edgarite (FeNb3S6): theory against experiment

Volume. Calculations give 16.75 Å³/atom with DFT (PBE). Measurements give 17.53 Å³/atom (diffraction).

Density. Calculations give 5.23 g/cm³ with DFT (PBE). Experiment gives 4.99 g/cm³ (X-ray) and 4.98 g/cm³ (edgarite).